Simulation summary

Q: What does GGA-PBEsol give for ordered Hf$_{0.6}$Zr$_{0.4}$C (R$\bar{3}$m)?
A: The volume per atom is 12.4 Å³/atom.

Task: estimate the PET-OMAD-S+D3(BJ) (machine-learned potential) result for InAl$_{3}$As$_{2}$P$_{2}$ (C2).
Answer: volume per atom 22.1 Å³/atom

Q: What does AM05 give for Na$_{3}$Ag$_{2}$Cl$_{5}$ (C2/m) (ε_[001] = -0.75%, uniaxial)?
A: The volume per atom is 21.7 Å³/atom.

Q: What does GGA-PBEsol give for CdS (P6$_{3}$/mmc) (ε_[11$\bar{2}$0] = +1%, uniaxial)?
A: The volume per atom is 20.1 Å³/atom.
When unstrained CdS (F-43m) is measured, the volume is 24.81 Å³/atom (diffraction).

Task: estimate the LDA result for MoSTe (R3m) (under 4 GPa pressure).
Answer: volume per atom 19.1 Å³/atom

Q: What does r²SCAN give for C15 CaPd2 (Fd-3m) (at 1.5 GPa)?
A: The volume per atom is 18.7 Å³/atom.

Task: estimate the PET-OMAD-S (machine-learned potential) result for TiSi2GeO8 (P-1) (at 8 GPa).
Answer: volume per atom 8.6 Å³/atom

Q: What does GGA-PBEsol give for Ti2ZrMoC4 (C2/m) (+2.25% biaxial strain in the (001) plane)?
A: The volume per atom is 10.9 Å³/atom.

Task: estimate the GGA-PBEsol result for InAlPAs (Pmm2) (-3% biaxial strain in the (001) plane).
Answer: volume per atom 23.3 Å³/atom

Q: What does GGA-PBEsol give for In$_{2}$Ga$_{3}$Al$_{3}$N$_{8}$ (Pm) (-1% (001) biaxial strain)?
A: The volume per atom is 11.8 Å³/atom.

Task: estimate the GGA-PBE result for B3 AlP (+2.4% (110) biaxial strain).
Answer: volume per atom 21.7 Å³/atom

Task: estimate the PET-OMat-S+D3(BJ) (machine-learned potential) result for K4OI2 (I4/mmm).
Answer: volume per atom 34.1 Å³/atom

Q: What does GGA-PBE give for Dy9Mn7Au14 (I4mm)?
A: The volume per atom is 21.2 Å³/atom.

Q: What does PW91 give for Lu (P6$_{3}$/mmc)?
A: The volume per atom is 28.8 Å³/atom.
Experiment gives it a volume of 29.69 Å³/atom (diffraction).

Task: estimate the r²SCAN result for HgGa (Aem2).
Answer: volume per atom 23.0 Å³/atom

Q: What does GGA-PBEsol give for YbSi (Cmcm) (ε_[100] = +1.6%, uniaxial)?
A: The volume per atom is 22.5 Å³/atom.

Q: What does revPBE give for hexagonal Ni$_{2}$In (under 10 GPa pressure)?
A: The volume per atom is 13.8 Å³/atom.
Experimentally, Ni2In (P63/mmc) at ambient pressure has a volume of 13.56 Å³/atom (diffraction).

Task: estimate the GGA-PBE result for Mo$_{2}$Ga$_{5}$ (P4/mbm).
Answer: volume per atom 16.3 Å³/atom

Task: estimate the MACE-MPA-0 (machine-learned potential) result for MnFeNi2 (Imm2) (+0.5% biaxial strain in the (001) plane).
Answer: volume per atom 11.7 Å³/atom

Q: What does r²SCAN give for BeZn$_{2}$S$_{2}$Se (P3m1)?
A: The volume per atom is 18.9 Å³/atom.

Task: estimate the LDA result for SrCaZrTiO$_{6}$ (I$\bar{4}$) (ε_[100] = +2%, uniaxial).
Answer: volume per atom 12.1 Å³/atom

Task: estimate the rigid-ion Morse (force field) result for rhombohedral BaTiO$_{3}$ (remark: doubtful).
Answer: volume per atom 12.8 Å³/atom
Experimentally, it has a volume of 12.84 Å³/atom (diffraction).

Task: estimate the PBE+U result for Fe$_{2}$CoBO$_{5}$ (P$\bar{1}$).
Answer: volume per atom 11.3 Å³/atom

Q: What does GGA-PBEsol give for B$_{4}$NPAs$_{2}$ (P$\bar{4}$2m)?
A: The volume per atom is 10.9 Å³/atom.

Q: What does LDA give for ideal beta-cristobalite SiO$_{2}$?
A: The volume per atom is 17.1 Å³/atom.
When it is measured, the volume is 15.04 Å³/atom (diffraction).

Task: estimate the rigid-ion Morse (force field) result for ScAlO3 (R3c) (+3% biaxial strain in the (0001) plane).
Answer: volume per atom 10.4 Å³/atom
In the lab, unstrained ScAlO3 (Pnma) shows a volume of 9.30 Å³/atom (293 K, diffraction).

Q: What does r²SCAN give for HfSnO$_{4}$ (I4$_{1}$/a) (under 4 GPa pressure)?
A: The volume per atom is 11.0 Å³/atom.

Task: estimate the r²SCAN result for NaCa$_{2}$V$_{3}$O$_{10}$ (P4/mmm).
Answer: volume per atom 11.9 Å³/atom

Task: estimate the r²SCAN result for Nb$_{2}$CSi (Pmc2$_{1}$).
Answer: volume per atom 14.2 Å³/atom

Task: estimate the GGA-PBE result for 3C-SiC (-3% (111) biaxial strain).
Answer: volume per atom 9.9 Å³/atom
In experiments on unstrained SiC (F-43m), the volume is 10.35 Å³/atom (diffraction).

Task: estimate the LDA result for Al$_{2}$O$_{2}$Se (I4/mmm).
Answer: volume per atom 12.0 Å³/atom

Task: estimate the GGA-PBEsol result for SiGe5N8 (Pm) (+0.75% uniaxial strain along [001]).
Answer: volume per atom 12.1 Å³/atom